First-principles data

ordered InP0.75Sb0.25 (#38), +2.4% uniaxial deformation along [010] / PBE / energy relative to the unstrained structure 3.606 meV/atom / applied uniaxial stress (σ > 0 for tension) 1.663 GPa
Mg8S7Se (P3m1) / HSE06@PBE / calculated VBM–CBM gap 3.53 eV
tetragonal K2SnBr6, (001) in-plane biaxial strain of -2.4% / PBE0@PBE / calculated VBM–CBM gap 3.38 eV
Li7Ag2N3 (#166), +3.6% [1-100]/[0001] shear strain / mBJ / calculated VBM–CBM gap 1.82 eV
CuCrS2 (#166), -1% uniaxial deformation along [0001] / PBEsol / average lateral strain 0.503 %
Sr2ZrSnO6 (#225) / PBEsol / calculated VBM–CBM gap 4.13 eV
Ba2CaWO6 (#87) / HSE06@PBE / calculated min. direct gap 4.778 eV; vs experimental value: optical gap 3.6 eV (at room temperature, from the onset of optical absorption)
YTaO4 (P21), -2% biaxial strain in the (001) plane / revPBE / calculated VBM–CBM gap 3.28 eV; vs experimental value: unstrained YTaO4 (phase not stated): optical gap 5.0 eV (luminescence excitation spectrum)